DFT results

Task: estimate the HSEsol result for Sm7LaCs8Ge8Se32 (P1) (remark: 4f levels left out).
Answer: calculated band gap in the presence of spin-orbit coupling 2.47 eV

Q: What does an estimate of Ce³⁺'s light (PBEsol ΔSCF and a learned potential's force constants) give for LuGdI6 (R3)?
A: The estimated Ce³⁺ Stokes shift is 0.15 eV and the estimated spectral width of each of the two luminescence bands of trivalent cerium at room temperature is 149 meV.

Task: estimate the r2SCAN result for NaYMgWO6 (P21).
Answer: ΔHf -2.92 eV/atom

Task: estimate the r2SCAN result for the (121) surface plane of NiW2B2 (Immm) (spin-paired calculation).
Answer: surface formation energy 3.32 J m⁻²